Calculated properties

Within PBE, Zr₂AsP₃S₁₂ (Pm) is found to have a mean atomic volume of 26.2 Å^3/atom. Within revTPSS, a 2D sheet of tungstenite (WS₂) (P6₃/mmc) (thickness of 4 layers) is found to have a conduction band minimum below the vacuum level of 4.06 eV. Experimentally, WS2 (R3m) has an electron affinity of 3.62 eV (film, 1 layer, inverse photoemission with UPS). Within PBEsol, the (001) surface of Zr2Ti3N5 (C2/m) (19.5 Å film) is found to have a N(E) within ~0.2 eV of EF of 0.453 states/eV per atom. A 2D sheet of CrGaS₂Br₂ (Pmm2) (thickness 1 layer) was studied in HSE06 (remark: doubtful), where its conduction band minimum below the vacuum level equals 5.16 eV. Within PBE+D3(BJ), a neutral Sb-on-Te antisite (site 1 of 4) in BiSb3Se2Te4 (Cm) (30-atom cell, from the pure elements) is found to have an E_f of 0.91 eV. Within PBEsol, the (110) face of diamond (C) (7.5 Å slab, dangling bonds saturated with H) is found to have a nucleus-to-nucleus film thickness excluding hydrogen atoms of 6.240 Å and a minimum pair distance r_min (H atoms omitted) of 1.519 Å. the Zn₄S₃Se (112̄0) surface (P3m1) (9.6 Å thick film) was studied in HSE06, where its conduction band minimum below the vacuum level equals 3.10 eV. Within MACE-MPA-0 (machine-learned potential), a hydrogen atom occupying an oxygen lattice site in Ag₂O (P4₂/nnm) ((001)-oriented, in-plane biaxial strain of -1.6%, 1 of 8 sites doped) is found to have a substitution energy of 1.05 eV. Within MACE-MPA-0 (machine-learned potential), CdGePAs (R3m) (remark: without LO-TO splitting) is found to have an ω_max(Γ) of 277 cm^-1. Within HSEsol, the alpha-quartz GeO₂ (0001) surface (P3₁21) (7.7 Å thick film) is found to have an ionization potential of 9.61 eV. Within r2SCAN, the D019 MoCo₃ (0001) surface (4.1 Å thick film) (remark: doubtful) is found to have an electron work function of 5.00 eV. D03 Fe₃Ga was studied in SevenNet-0 (machine-learned potential), where its formation energy equals -0.15 eV/atom. A phosphorus atom occupying a sulfur lattice site (site 2 of 4) in W₃MoS₈ (Pmm2) (sublattice concentration 1/16) was studied in SevenNet-0+D3(BJ) (machine-learned potential), where its substitution energy equals 1.03 eV. Within rev-vdW-DF2, a gallium atom occupying a magnesium lattice site (site 1 of 2) in Mg₂CdSnO₄ (Pm) (sublattice concentration 1/8) is found to have a calculated E_LUMO − E_HOMO of 0.000 eV. Pt₃PdBi₈ (R3̄) was studied in PBE, where its mean atomic volume equals 26.6 Å^3/atom. Within LDA, the β-FeB (001) surface (Pnma) (6.0 Å thick film) (remark: doubtful: it includes the strain energy of another functional's geometry) is found to have a surface energy σ of 3.44 J/m². BaPbTi₂O₆ (I4mm) was studied in r²SCAN+rVV10, where its mean atomic volume equals 12.7 Å^3/atom. the SnGe (101̄0) surface (P6₃mc) (7.4 Å slab, dangling bonds saturated with H) was studied in PET-OMat-S (machine-learned potential), where its E_surf with the bulk solid and H₂ molecules as reference states equals 0.303 J/m². Within PBE, a neutral silicon monovacancy (site 1 of 2) in GeSi₃O₈ (Cmmm) (24-site supercell) (remark: doubtful: the moment doesn't fit the electron count, so bands are partly filled on this k-mesh) is found to have a M_tot per cell of 3.656 Bohr magnetons and a maximum spin magnetic moment on a single atom of 0.317 Bohr magnetons. Within PBE+D3(BJ), a 2D sheet of MoSeTe (R3m) (thickness 1 layer) is found to have a cleavage energy Ecl of 0.60 J/m². Within HSE06@PBE, a sheet of ZrSn3S8 (P2/m) (2 layers) is found to have an ionization potential of 7.25 eV. the TaRu (112̄0) surface (R3̄m) (5.8 Å thick film) was studied in LDA (remark: doubtful: it includes the strain energy of another functional's geometry), where its surface energy σ equals 2.63 J/m². A neutral Mg-on-Zn antisite in Mg4ZnO5 (R-3m) (40-atom cell, from the pure elements) was studied in SevenNet-0 (machine-learned potential), where its E_f equals -2.79 eV. Neutral interstitial cesium in β-pyrochlore CsOs₂O₆ (36-atom host supercell, chemical potentials taken from the elemental phases) was studied in r2SCAN (remark: doubtful: it includes the strain energy of another functional's geometry), where its E_f equals 0.53 eV.